Simulation summary

Q: What does HSE12s give for half-Heusler PtTiGe?
A: The V/N is 17.3 Å³/atom.

Task: estimate the DFT-PBEsol result for Al<sub>4</sub>InSbAs<sub>4</sub> (space group R3m) (+1% biaxial strain parallel to (11-20)).
Answer: V/N 25.4 Å³/atom

Task: estimate the DFT-r2SCAN result for NbZrSe<sub>4</sub> (space group I-4m2).
Answer: V/N 24.2 Å³/atom

Q: What does DFT-PBEsol give for Ta<sub>2</sub>HfCN<sub>2</sub> (space group I4mm)?
A: The V/N is 11.0 Å³/atom.

Q: What does MS2 give for TaPdGe (space group P63mc)?
A: The V/N is 15.6 Å³/atom.

Q: What does DFT-r2SCAN give for Al<sub>2</sub>CuLiTe<sub>4</sub> (space group I-4)?
A: The V/N is 28.5 Å³/atom.

Q: What does r2SCAN+rVV10 give for AlLi<sub>2</sub>NaF<sub>6</sub> (space group R-3)?
A: The V/N is 10.2 Å³/atom.

Q: What does DFT (LDA) give for Y<sub>6</sub>Ge<sub>3</sub>Se<sub>2</sub>S (space group C2/m)?
A: The V/N is 22.7 Å³/atom.

Task: estimate the PET-OMat-S (machine-learned potential) result for Cu<sub>7</sub>Zn (space group Fm-3m).
Answer: V/N 12.1 Å³/atom

Q: What does DFT-r2SCAN give for KNa<sub>2</sub>PO<sub>4</sub> (space group I-42m)?
A: The V/N is 13.8 Å³/atom.

In experiments on GaP (F-43m), the volume is 20.24 Å³/atom (diffraction).
Task: estimate the GFN1-xTB (tight binding) result for zinc-blende GaP (space group F-43m).
Answer: V/N 22.6 Å³/atom

Q: What does DFT (LDA) give for Cd<sub>2</sub>Sn<sub>2</sub>As<sub>2</sub>BiSb (space group C2)?
A: The V/N is 30.6 Å³/atom.

Q: What does MACE-MPA-0 (machine-learned potential) give for Cu<sub>4</sub>NiCo (space group P4/mmm)?
A: The V/N is 11.6 Å³/atom.

Task: estimate the HISS result for PbSc<sub>3</sub> (space group Pm-3m).
Answer: V/N 23.8 Å³/atom

Q: What does DFT-r2SCAN give for YZrInGa (space group F-43m)?
A: The V/N is 22.5 Å³/atom.

Task: estimate the DFT (LDA) result for magnesium cyanamide (space group R-3m) (pressure: 8 GPa).
Answer: V/N 9.9 Å³/atom